DFT results

Compound  Symmetry  System  Theory  Remark  ω_max(Γ) [cm^-1]  measured
W₂GeSi₃  #65  -3% strain along [100], no Poisson relaxation  SevenNet-0 (machine-learned potential)  without LO-TO splitting  357  -
SiC  #187  +1.2% equibiaxial strain in (0001)  DFT-LDA  without LO-TO splitting  986  unstrained SiC (3-layer polytype, F-43m): highest zone-centre phonon 795 cm⁻¹ (Raman)
ScBN₂  #123  -  GGA-PBE  without LO-TO splitting  695  -
Sc2InAl2N5  R-3m  +2% uniaxial strain along [0001], other dimensions held  GGA-PBEsol  without LO-TO splitting  697  -
Pb₃S₂Se  #139  -  PET-OMat-S (machine-learned potential)  without LO-TO splitting  176  -
rammelsbergite (NiAs₂)  -  under uniaxial strain of +3.6% in the [010] direction  r²SCAN  without LO-TO splitting  267  -
β-PtO2  Pnnm  -  PET-OMat-S (machine-learned potential)  without LO-TO splitting  660  PtO2 (α, P-3m1): highest zone-centre phonon 560 cm⁻¹ (Eg, highest of Raman-active modes only, Raman scattering)
ZnSnN₂  #160  -  DFT-LDA  without LO-TO splitting  637  -
Ni3Si  Pm-3m  -  AM05  without LO-TO splitting  328  -
Al2NP  R3m  -  PET-MAD-S 1.6 (machine-learned potential)  without LO-TO splitting  675  -
ScZnAlC2  P-4m2  -  GGA-PBEsol  without LO-TO splitting  562  -
TaZrN2  P-6  -  PET-OMAD-S (machine-learned potential)  without LO-TO splitting  713  -
LiAlO₂  #92  +0.8% equibiaxial strain in (001)  GGA-PBEsol  without LO-TO splitting  823  -
CoCu  P63/mmc  -  GGA-PBEsol  without LO-TO splitting  282  -
BiInSe3  -  sheet  GGA-PBEsol  without LO-TO splitting  197  -
CrWVO6  P-421m  -  MACE-MPA-0 (machine-learned potential)  without LO-TO splitting  835  -